DFT results

At the TASK level, the K2PdS2(010) surface (Cmc21) (22.9 Å thin film) shows an electron affinity of 2.14 eV.
As measured, MnCoGe (P63/mmc) has a net moment of 0.927 μB/atom. According to PBEsol, MnCoGe (P63/mmc) has a magnetization M of 0.94 μB per atom.